Computed values

In experiments on Gd2CoAl4Si2 (I4/mmm), a = 4.11, c = 19.415 Å (295 K, powder X-ray diffraction). Within DFT-PBEsol, Gd2CoAl4Si2 (I4/mmm) is found to have a volumetric mass density of 5.582 g/cm3, an average nearest-neighbour interatomic distance of 2.592 angstrom, a lattice parameter along the a axis of 4.069 angstrom, a c lattice constant of 19.32 angstrom and an average nearest-neighbor distance at the 8-coordinate Co site of 2.408 angstrom. Within SG4, Au2Ag2Ga (P4/mbm) is found to have a formation energy of 0.0 eV per atom. Within HISS, Ti2TaV3C4 (P-3m1) (remark: doubtful: the cell isn't fully relaxed) is found to have a DOS near E_F (about ±0.2 eV) of 0.275 states/eV per atom, a degree of spin polarisation around E_F of 17.30 % and a largest local magnetic moment (spin contribution) of 1.339 μ_B. Within DFT-HSE06, TaMoTe4 (Amm2) is found to have a calculated bandgap energy of 0.0 eV. Measurements on TiS2 (P-3m1) find a density of 3.28 g/cm³. Within rVV10, TiS2 (P42/nmc) is found to have a volumetric mass density of 2.531 g/cm3, an average nearest-neighbour interatomic distance of 2.291 angstrom, a lattice parameter along the a axis of 3.668 angstrom, a c lattice constant of 10.93 angstrom and an average nearest-neighbor distance at the 4-coordinate Ti site of 2.291 angstrom. Within DFT-r2SCAN, SrAu5Zn (I-4m2) (at 2.5 GPa) is found to have a volume change of -2.228 %. Within DFT-PBEsol, Hf4BC3 (Pm-3m) is found to have a mean atomic volume of 13 Å3/atom. Experimentally, Si (Fd-3m) has a volume of 20.02 Å³/atom (300 K, diffraction). hexagonal diamond Si (P63/mmc) was studied in GFN1-xTB (tight binding), where its mean atomic volume equals 22 Å3/atom.